DFT results

According to r2SCAN meta-GGA, Nb12Au3Al (#47) has a volume of 17.7 Å³/atom. According to r2SCAN meta-GGA, bilayer iridate Sr3Ir2O7 (#139) has a volume of 13.2 Å³/atom. According to r2SCAN meta-GGA, SrZn2Al2 (#139) has a volume of 21.0 Å³/atom. According to r2SCAN meta-GGA, Fe7Co4Ga (#2) has a volume of 11.7 Å³/atom. According to r2SCAN meta-GGA, HfN (P63/mmc) has a volume of 11.6 Å³/atom. As measured, HfN (Fm-3m) has a volume of 11.53 Å³/atom (diffraction). According to r2SCAN meta-GGA, Yb2MgRuO6 (#148) has a volume of 11.5 Å³/atom. At the r2SCAN meta-GGA level, Zr3PdO (#63) shows a volume of 17.0 Å³/atom. According to r2SCAN meta-GGA, KGaH4 (#137) has a volume of 15.6 Å³/atom. As measured, KGaH4 (Pnma) has a volume of 15.26 Å³/atom (diffraction). According to r2SCAN meta-GGA, YSn (#63) has a volume of 27.5 Å³/atom. At the r2SCAN+rVV10 level, Ba2SiP4 (#62) shows a volume of 25.9 Å³/atom. According to r2SCAN meta-GGA, Li2Sr3In (#164) has a volume of 35.7 Å³/atom. According to r2SCAN meta-GGA, Ba2In3Ge2 (#12) has a volume of 29.6 Å³/atom.